r²SCAN run on rhombohedral vanadium monoxide (#166) finished: volume = 9 Å3/atom [experimental value: VO (Fm-3m): volume 8.57 Å³/atom (diffraction)]